We ran MACE-MPA-0 (machine-learned potential) on Ga4STe5 (space group C2/m) and found that its shear modulus (Hill average) is 8.08 GPa, its Young's modulus (Hill average) is 22.04 GPa, its Poisson's ratio (Hill average) is 0.363, its longitudinal speed of sound in a polycrystal is 2.507 km/s, its transverse speed of sound in a polycrystal is 1.162 km/s and its elastic Debye temperature is 131.0 K.
We ran MACE-MPA-0 (machine-learned potential) on YLuAu2In4 (space group Amm2) and found that its shear modulus (Hill average) is 24.50 GPa, its Young's modulus (Hill average) is 66.32 GPa, its Poisson's ratio (Hill average) is 0.354, its longitudinal speed of sound in a polycrystal is 3.282 km/s, its transverse speed of sound in a polycrystal is 1.562 km/s and its elastic Debye temperature is 183.7 K.
We ran PBEsol on lutetium trichloride (LuCl3) (space group P63/m) (lattice fixed to that of NpCl3) and found that its shear modulus (Hill average) is 10.01 GPa, its Young's modulus (Hill average) is 26.27 GPa, its elastic constant C11 is 42.55 GPa, its elastic constant C12 is 8.75 GPa and its elastic constant C13 is 32.96 GPa.
We ran MACE-MPA-0 (machine-learned potential) on Ta3PtS4Te4 (space group R3m) and found that its shear modulus (Hill average) is 15.55 GPa, its Young's modulus (Hill average) is 42.14 GPa, its elastic constant C11 is 68.76 GPa, its elastic constant C12 is 38.61 GPa, its elastic constant C13 is 36.32 GPa and its elastic constant C33 is 76.83 GPa.
When Nb2Mo5 (space group C2/m) is calculated with PET-OMAD-S (machine-learned potential), the shear modulus (Hill average) is 79.99 GPa, the Young's modulus (Hill average) is 215.0 GPa, the Poisson's ratio (Hill average) is 0.344, the longitudinal speed of sound in a polycrystal is 5.813 km/s, the transverse speed of sound in a polycrystal is 2.837 km/s and the elastic Debye temperature is 377.4 K.
When tellurium (Te) (space group Pm-3m) (at a pressure of 1.5 GPa) is calculated with PET-OMat-S (machine-learned potential), the shear modulus (Hill average) is 13.37 GPa, the Young's modulus (Hill average) is 37.25 GPa, the elastic constant C11 is 77.44 GPa, the elastic constant C12 is 48.06 GPa, the elastic constant C44 is 12.56 GPa and the Poisson's ratio (Hill average) is 0.393. When Te (A8, P3121) at ambient pressure is measured, the shear modulus is 16.7 GPa. When Te (P3121) at ambient pressure is measured, the Young's modulus is 41.4 GPa. When Te (hexagonal, P3121) at ambient pressure is measured, the Poisson's ratio is 0.33.
When SrIn (space group Cmcm) is calculated with PET-OMAD-S (machine-learned potential), the shear modulus (Hill average) is 17.25 GPa, the Young's modulus (Hill average) is 42.63 GPa, the energy relative to the R-3m structure is -103.3 meV/atom, the Poisson's ratio (Hill average) is 0.236, the longitudinal speed of sound in a polycrystal is 3.186 km/s and the transverse speed of sound in a polycrystal is 1.873 km/s.
When Cs2TeCl4Br2 (space group I4/mmm) is calculated with PET-OMAD-S (machine-learned potential), the shear modulus (Hill average) is 5.78 GPa, the Young's modulus (Hill average) is 14.56 GPa, the elastic constant C11 is 18.77 GPa, the elastic constant C12 is 4.72 GPa, the elastic constant C13 is 7.09 GPa and the elastic constant C33 is 15.12 GPa.
When RuNi3 (space group Pm-3m) is calculated with PET-OMat-S (machine-learned potential), the shear modulus (Hill average) is 86.27 GPa, the Young's modulus (Hill average) is 227.2 GPa, the elastic constant C11 is 273.1 GPa, the elastic constant C12 is 172.9 GPa, the elastic constant C44 is 124.1 GPa and the Poisson's ratio (Hill average) is 0.317.
When ZrCo5 (space group P6/mmm) is calculated with MACE-MPA-0 (machine-learned potential), the shear modulus (Hill average) is 76.36 GPa, the Young's modulus (Hill average) is 201.4 GPa, the energy relative to the F-43m structure is 4.15 meV/atom, the Poisson's ratio (Hill average) is 0.319, the longitudinal speed of sound in a polycrystal is 5.912 km/s and the transverse speed of sound in a polycrystal is 3.048 km/s.
When scandium sesquioxide (Sc2O3) (space group P63/mmc) is calculated with r²SCAN, the shear modulus (Hill average) is 73.04 GPa, the Young's modulus (Hill average) is 192.4 GPa, the elastic constant C11 is 291.0 GPa, the elastic constant C12 is 177.1 GPa and the elastic constant C13 is 102.9 GPa. Experimentally, Sc2O3 (Ia-3) has a shear modulus of 90.5 GPa (on a polycrystal) and a Young's modulus of 228 GPa (polycrystal, 99.8% dense, ultrasonic pulse-echo).
When LiH3NBr (space group P21) is calculated with MACE-MPA-0+D3(BJ) (machine-learned potential), the shear modulus (Hill average) is 7.35 GPa, the Young's modulus (Hill average) is 19.37 GPa, the Poisson's ratio (Hill average) is 0.317, the longitudinal speed of sound in a polycrystal is 3.530 km/s, the transverse speed of sound in a polycrystal is 1.827 km/s and the elastic Debye temperature is 258.6 K.
We ran MACE-MPA-0 (machine-learned potential) on Al2TeS (space group P4/mmm) and found that its shear modulus (Hill average) is 26.37 GPa, its Young's modulus (Hill average) is 67.04 GPa, its elastic constant C11 is 91.87 GPa, its elastic constant C12 is 51.83 GPa, its elastic constant C13 is 14.01 GPa and its elastic constant C33 is 99.50 GPa.
We ran MACE-MPA-0 (machine-learned potential) on CaYCo2Si (space group Imm2) (remark: doubtful: it relaxed to a cell whose proportions differ from the given one's by over 8%) and found that its shear modulus (Hill average) is 39.21 GPa, its Young's modulus (Hill average) is 101.9 GPa, its Poisson's ratio (Hill average) is 0.299, its longitudinal speed of sound in a polycrystal is 5.158 km/s, its transverse speed of sound in a polycrystal is 2.763 km/s and its elastic Debye temperature is 352.0 K.
When RuPd2NiSi4 (space group Pm) is calculated with MACE-MPA-0 (machine-learned potential), the shear modulus (Hill average) is 70.89 GPa, the Young's modulus (Hill average) is 185.5 GPa, the Poisson's ratio (Hill average) is 0.308, the longitudinal speed of sound in a polycrystal is 5.934 km/s, the transverse speed of sound in a polycrystal is 3.123 km/s and the elastic Debye temperature is 432.9 K.
When La2Mn3ZnSi4 (space group P-4m2) is calculated with SevenNet-l3i5 (machine-learned potential), the shear modulus (Hill average) is 46.29 GPa, the Young's modulus (Hill average) is 118.7 GPa, the elastic constant C11 is 159.4 GPa, the elastic constant C12 is 65.34 GPa, the elastic constant C13 is 67.27 GPa and the elastic constant C33 is 111.2 GPa.
We ran PET-OMAD-S (machine-learned potential) on In3GaAs3Bi (space group P4/mmm) and found that its shear modulus (Hill average) is 21.05 GPa, its Young's modulus (Hill average) is 56.58 GPa, its elastic constant C11 is 88.49 GPa, its elastic constant C12 is 71.37 GPa, its elastic constant C13 is 21.24 GPa and its elastic constant C33 is 138.9 GPa.
We ran SevenNet-l3i5 (machine-learned potential) on PbFe2F6 (space group P-31m) (remark: doubtful: it relaxed to a cell whose proportions differ from the given one's by over 8%) and found that its shear modulus (Hill average) is 17.00 GPa, its Young's modulus (Hill average) is 46.61 GPa, its elastic constant C11 is 87.35 GPa, its elastic constant C12 is 55.76 GPa, its elastic constant C13 is 50.66 GPa and its elastic constant C33 is 64.54 GPa.
When K2Na2PoTe (space group P4/nmm) is calculated with PBEsol, the shear modulus (Hill average) is 9.27 GPa, the Young's modulus (Hill average) is 23.54 GPa, the elastic constant C11 is 31.80 GPa, the elastic constant C12 is 6.04 GPa and the elastic constant C13 is 12.48 GPa.
When Ga4Al3N4As3 (space group Imm2) is calculated with PET-OMat-S (machine-learned potential), the shear modulus (Hill average) is 53.18 GPa, the Young's modulus (Hill average) is 137.2 GPa, the Poisson's ratio (Hill average) is 0.290, the Vickers hardness (empirical estimate) is 8.030 GPa, the longitudinal speed of sound in a polycrystal is 6.063 km/s and the transverse speed of sound in a polycrystal is 3.297 km/s.
We ran PET-OMat-S (machine-learned potential) on TiRhCu2Ni2 (space group Imm2) and found that its shear modulus (Hill average) is 78.96 GPa, its Young's modulus (Hill average) is 207.3 GPa, its Poisson's ratio (Hill average) is 0.313, its longitudinal speed of sound in a polycrystal is 5.737 km/s, its transverse speed of sound in a polycrystal is 2.993 km/s and its elastic Debye temperature is 430.6 K.
We ran MACE-MPA-0 (machine-learned potential) on TiV2Fe (space group Immm) and found that its shear modulus (Hill average) is 60.43 GPa, its Young's modulus (Hill average) is 162.1 GPa, its Poisson's ratio (Hill average) is 0.341, its longitudinal speed of sound in a polycrystal is 6.233 km/s, its transverse speed of sound in a polycrystal is 3.062 km/s and its elastic Debye temperature is 432.7 K.
We ran SevenNet-l3i5 (machine-learned potential) on Cd7ZnS7Se (space group R3m) and found that its shear modulus (Hill average) is 15.76 GPa, its Young's modulus (Hill average) is 43.05 GPa, its elastic constant C11 is 78.45 GPa, its elastic constant C12 is 42.57 GPa, its elastic constant C13 is 38.49 GPa and its elastic constant C33 is 86.26 GPa.
When Ga2Al2NP3 (space group P3m1) is calculated with SevenNet-0 (machine-learned potential), the shear modulus (Hill average) is 29.63 GPa, the Young's modulus (Hill average) is 80.13 GPa, the elastic constant C11 is 121.5 GPa, the elastic constant C12 is 78.04 GPa, the elastic constant C13 is 66.56 GPa and the elastic constant C33 is 150.3 GPa.
When V3Mo5 (space group Im-3m) is calculated with SevenNet-l3i5 (machine-learned potential), the shear modulus (Hill average) is 47.05 GPa, the Young's modulus (Hill average) is 132.6 GPa, the elastic constant C11 is 320.2 GPa, the elastic constant C12 is 205.5 GPa, the elastic constant C44 is 41.20 GPa and the Poisson's ratio (Hill average) is 0.409.
We ran rigid-ion Morse (force field) on BaSn2O5 (space group C2/m) and found that its shear modulus (Hill average) is 54.06 GPa, its Young's modulus (Hill average) is 135.4 GPa, its Poisson's ratio (Hill average) is 0.252, its longitudinal speed of sound in a polycrystal is 5.050 km/s, its transverse speed of sound in a polycrystal is 2.906 km/s and its elastic Debye temperature is 391.8 K.
When Mg3ZnSe2Te2 (space group Pmm2) is calculated with r²SCAN, the shear modulus (Hill average) is 17.39 GPa, the Young's modulus (Hill average) is 46.28 GPa, the Poisson's ratio (Hill average) is 0.331, the longitudinal speed of sound in a polycrystal is 4.156 km/s and the transverse speed of sound in a polycrystal is 2.091 km/s.
When Fe5PdNi6 (space group Cmmm) is calculated with MACE-MPA-0 (machine-learned potential), the shear modulus (Hill average) is 82.84 GPa, the Young's modulus (Hill average) is 215.9 GPa, the Poisson's ratio (Hill average) is 0.303, the longitudinal speed of sound in a polycrystal is 5.817 km/s, the transverse speed of sound in a polycrystal is 3.091 km/s and the elastic Debye temperature is 452.0 K.
When Ca5Se4Te (space group I4/m) is calculated with PET-OMAD-S+D3(BJ) (machine-learned potential), the shear modulus (Hill average) is 33.56 GPa, the Young's modulus (Hill average) is 82.77 GPa, the elastic constant C11 is 115.8 GPa, the elastic constant C12 is 25.96 GPa, the elastic constant C13 is 13.64 GPa and the elastic constant C33 is 126.8 GPa.
When CeNi (space group Pm-3m) is calculated with MACE-MPA-0 (machine-learned potential), the shear modulus (Hill average) is 14.95 GPa, the Young's modulus (Hill average) is 41.98 GPa, the energy relative to the Cmcm structure is 81.32 meV/atom, the Poisson's ratio (Hill average) is 0.404, the longitudinal speed of sound in a polycrystal is 3.327 km/s and the transverse speed of sound in a polycrystal is 1.335 km/s.
We ran SevenNet-l3i5 (machine-learned potential) on Zr4C2AsO (space group R-3m) and found that its shear modulus (Hill average) is 67.36 GPa, its Young's modulus (Hill average) is 180.8 GPa, its elastic constant C11 is 289.4 GPa, its elastic constant C12 is 139.4 GPa, its elastic constant C13 is 150.3 GPa and its elastic constant C33 is 259.8 GPa.
We ran CHGNet 0.3.0 (machine-learned potential) on Rb3N (space group Pm-3m) and found that its shear modulus (Hill average) is 4.04 GPa, its Young's modulus (Hill average) is 10.14 GPa, its elastic constant C11 is 14.20 GPa, its elastic constant C12 is 3.25 GPa, its elastic constant C44 is 3.29 GPa and its Poisson's ratio (Hill average) is 0.255.